Formula, Space group, Case, Method, Remark, Result, expt.
sodium silver lithium selenide (NaAg3Li4Se4), "P-43m, #215", -, PBE, -, B0 41 GPa, -
Ti-Mn-Co compound Ti2MnCo, "Fm-3m, #225", -, PBEsol, -, electronic DOS in a window of about ±0.4 eV centered on the Fermi energy 0.548 states/eV per atom, -
YLuO3, P3m1, "(11-20) surface, 5.5 Å film", PBE, -, E_surf 1.46 J m-2, -
fluorite-type Al2Cu(1 1 0) slab, -, t_film = 12.3 Å, PBE+D3, -, work function φ 4.40 eV, -
α-Fe(0 0 1) slab, -, t_film = 12.6 Å, PBEsol, -, electronic DOS in a window of about ±0.2 eV centered on the Fermi energy 1.186 states/eV per atom; spin polarization ratio near the Fermi energy -2.10 %; maximum atom-resolved spin moment 2.868 Bohr magnetons, -
lead sulfide (PbS), -, "(001) surface slab, thickness ~12 Å, Cd replacing the outermost Pb atoms", optB86b-vdW, -, EA 4.88 eV, -
lanthanum bismuth iron oxide (LaBi2FeO6), "R3, #146", "neutral Va_Bi center (3-fold site), 30 atoms/cell", HSE06, doubtful, calculated largest eigenvalue gap in the neighborhood of the Fermi level 0.675 eV, -
In2GaAlSb4, P3m1, "Pb substituting for In (site 1 of 2), under -2.4% of biaxial strain in the (0001) plane (on the ordered crystal's own axes), 1 in 8", PBEsol, -, cell parameter a 4.356 Å; c-axis length 15.01 Å; ⟨d⟩ from the doped site to its 4 NNs 2.896 Å; ΔV_atom/V_atom 0.828 %, -
AlIn2Se2S, -, sheet, r²SCAN, doubtful, EA 3.86 eV, -
PbGe2C(11-20) slab, "P-6m2, #187", t_film = 7.9 Å, PBE, -, calculated Eg 0.00 eV, -
BaSrCd2As4O14, "P1, #1", -, LDA, doubtful: it includes the strain energy of another functional's geometry, mixing energy relative to BaCdAs2O7 and SrCdAs2O7 in the P-1 structure 4.636 meV/atom, -
Ni20B6Sn3, Fm-3m, -, PBEsol, "doubtful: the moment doesn't fit the electron count, so bands are partly filled on this k-mesh", maximum atom-resolved spin moment 0.048 Bohr magnetons, -
titanium ruthenium oxide (TiRuO4), -, "(010) surface slab, ~13 Å slab cut parallel to the {110} planes of the tetragonal parent structure", PBEsol, -, magnetization M 0.11 Bohr magnetons per atom, -
Pt2SSeTe2, "P3m1, #156", "atomically thin sheet, 3L", PBE+D3(BJ), -, electronic DOS in a window of about ±0.2 eV centered on the Fermi energy 0.304 states/eV per atom, -
HfO2, Pca21, "(100) surface, 10.4 Å film", HSE06@PBE, -, calculated lowest direct bandgap 5.917 eV, "bulk HfO2 (monoclinic, P21/c): smallest direct gap = 5.61 eV (powder, 300 K, diffuse reflectance)"
WMoS3Se, "P3m1, #156", -, rVV10, -, calculated largest eigenvalue gap in the neighborhood of the Fermi level 0.803 eV; calculated highest occupied to lowest unoccupied eigenvalue gap 0.803 eV, -
alpha-cristobalite SiO2(0 0 1) slab, "P41212, #92", t_film = 7.1 Å, PBE, -, calculated Eg 3.54 eV, bulk SiO2 (phase not stated): band gap = 9.0 eV (indirect)
Al8C4SO3, "R3m, #160", -, r²SCAN, doubtful: it includes the strain energy of another functional's geometry, mixing energy relative to Al2CO and Al2CS in the R3m structure 49.57 meV/atom, -
Pb3S2Se, "I4/mmm, #139", -, PBEsol, -, cell parameter a 4.232 Å; c-axis length 17.87 Å; mass density 7.933 g/cm^3; nearest-neighbor distance averaged over all atoms 2.944 Å; average distance d_avg from Pb to the 6 nearest atoms 2.988 Å, -
calcium cadmium bismuth oxide (CaCdBi4O12), "Pm, #6", -, MACE-MPA-0 (machine-learned potential), doubtful: the cell and its end members may not have kept one structure, mixing energy relative to CaBi2O6 and CdBi2O6 in the Pmn21 structure 1.319 meV/atom, -
Y-Sn compound YSn3, "Pm-3m, #221", "(1 1 1)-oriented surface, t_film = 10.6 Å", LDA, -, calculated Eg 0.00 eV, -
Nb3CP2, R32, -, PBEsol, -, cell parameter a 5.611 Å; c-axis length 9.406 Å, -
indium gallium sulfide (InGaS2), "R3m, #160", "atomically thin sheet, 2L", HSE06, -, calculated lowest direct bandgap 2.425 eV, -
L12 AuAg3(1 1 1) slab, "Pm-3m, #221", t_film = 4.8 Å, EAM (force field), -, E_surf 0.93 J m-2, -
CuPt-ordered In2PAs(11-20) slab, -, t_film = 10.6 Å, revPBE, -, EA 3.89 eV, -
Pd2TeS3(0 0 1) slab, "P21, #4", t_film = 12.4 Å, PET-OMat-S (machine-learned potential), "doubtful: the cells may differ in a second way, such as a distortion that only some of them made, so their differences needn't come from the stated change", E_surf -0.21 J m-2, -
chalcopyrite ZnSnAs2, I-42d, "(110) surface, 8.3 Å film", PBEsol, -, calculated lowest direct bandgap 0.796 eV, "bulk ZnSnAs2 (I-42d): band gap = 0.7 eV (polycrystal, thermal gap from Arrhenius slope of high-temperature conductivity)"
δ2-MoN(10-10) slab, -, t_film = 10.0 Å, LDA, -, calculated Eg 0.00 eV, "bulk MoN (P63mc): band gap = 0 eV (a metal, no gap)"
Cd3ZnSe2Te2, "P3m1, #156", "neutral Te_Se center (next to 3 Cd and 1 Zn), 32 atoms/cell", PBE, -, calculated highest occupied to lowest unoccupied eigenvalue gap 0.092 eV, -
K2PdBr3Cl, "Amm2, #38", -, PBEsol, -, average nearest-neighbor distance for bromine atoms 2.427 Å, -
InSb3Se3Te3, "P1, #1", "neutral Va_Te center (next to 2 In and 1 Sb), 30-atom simulation cell, with respect to the elemental phases", PBE+D3, -, defect formation energy 1.05 eV, -
Si3C2Ge(1 0 0) slab, "I-4m2, #119", t_film = 9.8 Å, PBEsol, -, electronic DOS in a window of about ±0.2 eV centered on the Fermi energy 0.135 states/eV per atom, -